Computed values

## cubic CrGe4 [Im-3m]
PBEsol+SOC results
magnetization M: 0.33 Bohr magnetons per atom

## tetragonal Cd5Cu [P4/mmm]
PET-OMAD-S (machine-learned potential) results
lowest optical phonon frequency at Γ (imaginary shown as negative): 30.30 cm⁻¹

## orthorhombic ordered Cd0.4Zn0.6S0.4Se0.6 [Imm2]
DD-PBE0 results
theoretical band-gap energy: 2.04 eV

## cubic K2NaRhF6 [Fm-3m]
LDA results
volume: 13.6 Å^3/atom
observed: volume = 14.62 Å³/atom (diffraction)

## Rb2NaAgTiSe4 [C222]
r²SCAN results
CBM effective mass: 1.39 m0

## RbKMg2P2 [P4mm]
DD-RSH-CAM results
theoretical smallest direct gap: 2.628 eV

## monoclinic InGaSe2Te [Cm], -0.75% biaxial strain in the (001) plane
optB88-vdW results
theoretical band-gap energy: 0.00 eV

## Ba2CaNbO6 [C2/m]
r²SCAN results
remark: without LO-TO splitting
top zone-centre optical mode: 753 cm⁻¹

## ZnLa3O [Pm-3m]
HSE06 results
Voigt–Reuss–Hill shear modulus: 35.80 GPa
Young's modulus (Voigt–Reuss–Hill average): 90.44 GPa
elastic modulus C11: 120.8 GPa
elastic modulus C12: 35.05 GPa
elastic modulus C44: 31.73 GPa
Poisson's ratio from the Hill-averaged bulk and shear moduli: 0.263

## LuWF6 [Fm-3m]
SevenNet-0 (machine-learned potential) results
lowest optical phonon frequency at Γ (imaginary shown as negative): -30.32 cm⁻¹

## Ag2TlBiCl6 [R3], +3% biaxial strain in the (0001) plane, other dimensions held
r²SCAN results
theoretical band-gap energy: 3.19 eV

## cubic Bi2Pt [Fm-3m]
r²SCAN results
volume: 26.4 Å^3/atom
observed: Bi2Pt (Pa-3): volume = 25.08 Å³/atom (diffraction)

## tetragonal CsAgOsO4 [I-4], on the lattice of CsNaOsO4
PBEsol results
remark: doubtful
ε∞ (isotropic average): 4.004
mean long-wavelength refractive index: 2.001

## trigonal In2Al4N5P [P3m1], on the lattice of Ga2Al4N5P
PBEsol results
theoretical band-gap energy: 0.00 eV

## AgCu2AsTe4 [I-42m]
PBEsol results
volume: 27.2 Å^3/atom

## cubic La3CoSn [Pm-3m]
LDA results
bulk modulus K: 57 GPa

## tetragonal BeZnTe2 [P-4m2]
PBEsol results
volume: 24.8 Å^3/atom

## tetragonal HfIr [P4/mmm]
HSE12s results
lowest optical phonon frequency at Γ (imaginary shown as negative): 127.2 cm⁻¹

## GaBi3Se3Te3 [Pm]
r2SCAN+rVV10 results
E_form: -0.31 eV per atom

## B5N3Sb2 [Imm2]
mBEEF results
volume: 11.6 Å^3/atom

## InAlSSe [Pm]
HSE06+D3 results
volume: 26.1 Å^3/atom

## RbVN2 [Fd-3m]
PBEsol results
remark: doubtful
static εr: 65.7

## Sc2NiAs [Amm2], -1% biaxial strain in the (001) plane
PBEsol results
lowest optical phonon frequency at Γ (imaginary shown as negative): 134.9 cm⁻¹

## MoTaC2 [P3m1]
HSE06 results
density of states N(E) averaged over approximately EF ± 0.2 eV: 0.335 states/eV per atom

## trigonal LaCoPoO6 [P312]
PET-MAD-S 1.6 (machine-learned potential) results
remark: without LO-TO splitting
top zone-centre optical mode: 648 cm⁻¹

## CdSnAsSb [R3m], +3% uniaxial strain along [0001]
HSE12 results
volume: 32.2 Å^3/atom

## tetragonal Ga2BP3 [I-4m2]
PBEsol results
remark: doubtful
static εr: 12.6

## tetragonal Mg3Hf2Ru [P4/mmm]
optB88-vdW results
remark: doubtful: it includes the strain energy of another functional's geometry
E_form: -0.16 eV per atom

## rhombohedral KIrS2 [R3m]
PBEsol results
bulk modulus K: 77 GPa

## trigonal Cs2KAt3 [P-3m1], on the lattice of Rb2KAt3
r²SCAN results
lowest optical phonon frequency at Γ (imaginary shown as negative): 36.42 cm⁻¹
ε∞ (isotropic average): 3.106
mean long-wavelength refractive index: 1.762
optical birefringence (extraordinary minus ordinary): 0.009

## tetragonal ordered NbTiGe0.5Si0.5 [P4mm]
vdW-DF-cx results
density of states N(E) averaged over approximately EF ± 0.2 eV: 0.652 states/eV per atom

## TiZnAl [P-6m2]
HSEsol results
lowest optical phonon frequency at Γ (imaginary shown as negative): 105.4 cm⁻¹